- CoAg2Cu in Pmm2, at 9 GPa: PBE calculated band gap 0.00 eV
- MgZnSe2 in R-3m: r2SCAN calculated band gap 0.85 eV
- YIn2N3 in P-3m1, cell parameters taken from YSc2N3: HSEsol calculated band gap 2.21 eV
- YPbSbI2 in P-6m2: LDA (VWN) calculated band gap 0.45 eV
- trigonal magnesium antimonide, -0.5% biaxial strain parallel to (11-20): LDA (remark: doubtful: the gap is so narrow that the bands may be crossed or inverted) calculated band gap 0.03 eV [expt.: unstrained Mg3Sb2 (α, P-3m1): band gap 0.82 eV (298 K)]
- cubic strontium titanium oxide: HSEsol calculated band gap 3.22 eV [expt.: band gap 3.22 eV (ellipsometry)]
- MgCdCl4, nanosheet, in-plane uniaxial ε = +2%, ⊥ shortest lattice translation, other dimensions kept constant: PBEsol calculated band gap 4.32 eV
- MgS in P63mc, at 12 GPa: vdW-DF2 calculated band gap 4.30 eV